Computed values

crystal & symmetry & case & functional & remark & result & experiment \\
\hline
Cs2KRbAgAuP2 & P1 & - & r²SCAN & - & computed band gap 1.2 eV & - \\
alpha-zinc diphosphide & - & - & HSE & - & computed band gap 2.2 eV & band gap = 2.21 eV (optical spectra) \\
Ga$_{4}$BAs$_{5}$ & No. 119 & +2% strain along [100], no Poisson relaxation & GFN1-xTB (tight binding) & - & energy relative to the unstrained cell 3.141 meV/atom; uniaxial stress, positive in tension 2.274 GPa & - \\
ScC$_{3}$O$_{6}$H$_{3}$ & No. 160 & - & GGA-PBEsol & - & mean electron effective mass 1.16 m_e & - \\
ScHfTaO$_{6}$ & No. 102 & uniaxially strained by +3% along [100] & GGA-PBEsol & - & lowest optical phonon at the zone centre (negative if imaginary) 59.72 cm⁻¹; mean electronic relative permittivity 5.135; long-wavelength refractive index (mean over directions) 2.266 & - \\
HfTiSe4 & P21 & - & B1WC & - & computed band gap 0.9 eV & - \\
In$_{4}$BAs$_{5}$ & No. 160 & - & GGA-PBEsol & - & formation energy 0.1 eV/atom & - \\
TaNi & No. 63 & - & r²SCAN & - & volume 14 Å³/atom & - \\
Sn$_{2}$Cd$_{3}$SSe$_{4}$ & No. 44 & same cell size and shape as Zn$_{2}$Cd$_{3}$SSe$_{4}$ & PET-OMat-S (machine-learned potential) & without LO-TO splitting & highest zone-center phonon frequency 282 cm-1 & - \\
W$_{2}$S & No. 129 & - & BEEF-vdW & - & lowest optical phonon at the zone centre (negative if imaginary) 65.26 cm⁻¹ & - \\
Ba$_{2}$WO$_{5}$ & No. 15 & - & HSE & - & shear modulus (Hill average) 41.37 GPa; Young's modulus (Hill average) 106.5 GPa; highest zone-centre vibration of the computed cell 863.6 cm⁻¹; Poisson's ratio (Hill average) 0.287; longitudinal speed of sound in a polycrystal 4.508 km/s; transverse speed of sound in a polycrystal 2.463 km/s & - \\
K3VO4 & Imm2 & - & HISS & - & volume 20 Å³/atom & K3VO4 (I-42m): volume = 17.82 Å³/atom (diffraction) \\